crystal  space group  case  method  remark  result  expt.
Hf2VS4Te2  Cm  -  PET-OMat-S (machine-learned potential)  doubtful: it includes the strain energy of another functional's geometry  formation energy per atom -1.1 eV atom⁻¹  -
C3H5N3O8  Cmc2_1  -1.5% biaxial strain in the (001) plane  LDA  doubtful  conduction-band effective mass 6.63 m_0  -
In4GaAlN3As3  Cm  at 5 GPa  HSE06  -  calculated energy gap 0.0 eV  -
Sr2TaZrO6  R-3  -  HSE06  -  DOS within ~0.2 eV of EF 0.189 states/eV per atom  -
A15 V3Au  -  -2% uniaxial strain along [110]  r2SCAN  -  atomic volume 14 A^3/atom  unstrained V3Au (Pm-3m): volume = 15.57 Å³/atom (diffraction)
Ca4Ni4Si3Ge  R3  +4.5% biaxial strain in the (0001) plane, other dimensions held  HISS  -  calculated energy gap 0.0 eV  -
Ag2ZnO4  Fd-3m  on the lattice of Cu2ZnO4  HSE12s  doubtful: a missing or small moment may come from starting with too little spin, or none  calculated energy gap 0.0 eV  -
Y2CoNi4Si3  P-4m2  +2% uniaxial strain along [100]  PET-OMat-S (machine-learned potential)  -  atomic volume 15 A^3/atom  -
C5H4N2O3S2  P-1  -3.6% biaxial strain in the (001) plane  HSE06+D3(BJ)  -  calculated min. direct gap 3.187 eV  -
K2Ag3Br5  C2/m  -  r2SCAN  -  density ρ 4.558 g/cc; mean nearest-neighbour distance 2.880 Å; unit-cell parameter a 14.83 Å; b-axis lattice constant 4.359 Å; cell parameter along the c axis 10.74 Å; conventional-cell β 122.7 °  -
C2N2S  Pbca  +3% biaxial strain in the (100) plane, other dimensions held  rVV10  -  conduction-band effective mass 1.84 m_0  -
KLiNb2S6  R3  +1% biaxial strain in the (10-10) plane  r2SCAN  -  hole effective mass (harmonic mean over directions) 0.819 m_0; E_strained − E_unstrained 0.721 meV per atom; average in-plane normal stress (+ tensile, − compressive) 0.515 GPa  -
Au2CuSn  R3m  -  HSE06  -  formation energy per atom 0.0 eV atom⁻¹  -
K2Mg2SbBi  P2_1/m  -  r2SCAN  -  atomic volume 33 A^3/atom  -
Zr3S2Se2Te2  P-3m1  P-3m1 order with 17% unlike pairs  LDA  doubtful: it includes the strain energy of another functional's geometry  relative energy taking the P3m1 atomic ordering with 33% unlike-species pairs as zero 1.889 meV per atom  -
La5Ag4Cd  P4/mmm  +2% biaxial strain in the (001) plane  v2-sregTM  -  DOS within ~0.2 eV of EF 1.202 states/eV per atom  -